InAl5As3P3 (space group P3m1), -3% biaxial strain in the (0001) plane by PET-OMAD-S (machine-learned potential) -> ΔE vs. the undeformed cell 20.20 meV atom⁻¹, average in-plane stress (tensile positive) -5.002 GPa
SrPt3Al2 (space group P6/mmm), on the lattice of LaPt3Al2 by DFT (PBEsol) -> electron-phonon resistivity at 300 K 10.0 μΩ·cm
Cd$_{5}$Hg$_{2}$S$_{6}$Se (space group No. 44), +2% [100] uniaxial strain by HSE06 hybrid DFT -> calculated band gap 1.25 eV
W$_{4}$MoN$_{5}$ (space group No. 187) by r2SCAN meta-GGA -> mean atomic volume 10.2 Å³/atom
GaAl$_{3}$SeTe$_{5}$ (space group No. 6) by HSE06 hybrid DFT -> calculated band gap 0.52 eV
Ti$_{3}$WAl$_{4}$ (space group No. 5) by DFT (PBEsol) -> formation energy -0.24 eV per atom
TaAu$_{4}$ (space group No. 87) by HSE06 hybrid DFT (remark: without LO-TO splitting) -> highest Γ-point phonon frequency 147 cm⁻¹
Ta$_{4}$NiCo (space group No. 97), [001] axis strained by +1.5%, remaining dimensions unchanged by BEEF-vdW -> mean density of states in a window of roughly ±0.2 eV centred on E$_{F}$ 0.979 states/eV per atom, ΔE vs. the undeformed cell 3.985 meV atom⁻¹, uniaxial stress σ (positive in tension) 5.473 GPa
Mg$_{2}$Cd$_{3}$S$_{5}$ (space group No. 44), -1% biaxial strain parallel to (100) by SevenNet-l3i5+D3(BJ) (machine-learned potential) -> mean atomic volume 23.7 Å³/atom
Pd4Mg3Al (space group I4/mmm) by PET-OMat-S (machine-learned potential) -> formation energy -0.78 eV per atom
NbZr$_{2}$ (space group No. 191), cell parameters taken from HfZr$_{2}$ by DFT (PBEsol) -> mean density of states in a window of roughly ±0.2 eV centred on E$_{F}$ 1.380 states/eV per atom, Fermi velocity averaged over the Fermi surface 3.196 10⁵ m/s
MgPb$_{2}$SSe$_{2}$ (space group No. 164) by MS1 -> formation energy -0.74 eV per atom
SrSbBiO$_{6}$ (space group No. 149) by r2SCAN meta-GGA -> mean atomic volume 15.3 Å³/atom
Hg$_{2}$Zn$_{2}$Se$_{3}$Te (space group No. 160) by HSE06 hybrid DFT -> mean atomic volume 27.8 Å³/atom
Cs$_{2}$LiInF$_{6}$ (space group No. 164), +0.75% [11$\bar{2}$0]/[0001] shear strain by PET-OMAD-S (machine-learned potential) -> frequency of the lowest Γ-point optical mode (negative values denote imaginary frequencies) 39.25 cm⁻¹
K$_{4}$NiP$_{2}$S$_{8}$ (space group No. 2) by r²SCAN+rVV10 -> formation energy -1.05 eV per atom
AuInBi (space group No. 186) by r²SCAN+rVV10 -> mean density of states in a window of roughly ±0.2 eV centred on E$_{F}$ 0.462 states/eV per atom
W$_{2}$RuNi (space group No. 25), +1% [001] uniaxial strain by DFT (PBEsol) (remark: without LO-TO splitting) -> highest Γ-point phonon frequency 239 cm⁻¹
ZrSSe (space group No. 62) by DD-RSH-CAM -> calculated band gap 1.42 eV [measured: ZrSSe (P-3m1): band gap = 1.46 eV (single crystal, n-type, approximate)]
MgCdPt$_{2}$In$_{2}$ (space group No. 115) by BEEF-vdW -> formation energy -0.45 eV per atom
Ti$_{2}$NbSi$_{2}$ (space group No. 127), +3% [110] uniaxial strain by r2SCAN meta-GGA -> calculated band gap 0.00 eV
2H-TaS2 (space group P63/mmc) by rVV10 (remark: without LO-TO splitting) -> highest Γ-point phonon frequency 384 cm⁻¹ [measured: highest zone-centre phonon = 400 cm⁻¹ (2H, Raman spectroscopy)]
TlTeS (space group No. 63), P = 4.5 GPa by r2SCAN meta-GGA -> frequency of the lowest Γ-point optical mode (negative values denote imaginary frequencies) 39.04 cm⁻¹
Cu$_{4}$AlGaS$_{6}$ (space group No. 8) by r²SCAN+SOC (remark: doubtful: it includes the strain energy of another functional's geometry) -> formation energy -0.69 eV per atom